Crystal & Symmetry & Case & experimental value & Functional & Remark & ω$_{max}$(Γ) [1/cm] \\
\hline
Nb-Ni-Co compound Nb$_2$Ni$_3$Co & R$\bar{3}$m & - & - & DFT (r2SCAN) & without LO-TO splitting & 389 \\
InGa$_4$P$_2$As$_3$ & R3m & - & - & DFT (r2SCAN) & without LO-TO splitting & 374 \\
Ca-Sc-Pd compound CaSc$_2$Pd$_3$ & P4/mmm & - & - & DFT (PBEsol) & without LO-TO splitting & 245 \\
Ga$_2$SeS & P3m1 & - & GaSe0.5S0.5 (alloy, layered hexagonal, P63/mmc): highest zone-centre phonon = 340 cm⁻¹ (Raman spectroscopy) & r2SCAN+D3(BJ) & without LO-TO splitting & 344 \\
In7PAs5Sb & R3m & - & - & DFT (PBEsol) & without LO-TO splitting & 299 \\
CSi$_9$ & I$\bar{4}$ & - & - & DFT (PBEsol) & without LO-TO splitting & 695 \\
wurtzite-derived Mg$_2$SbN$_3$ & - & -1.6% [001] uniaxial strain & - & DFT (r2SCAN) & without LO-TO splitting & 752 \\
Sr4SiGeO8 & F222 & +1.5% shear strain between [100] and [001] & - & hybrid DFT (HSE06) & without LO-TO splitting & 889 \\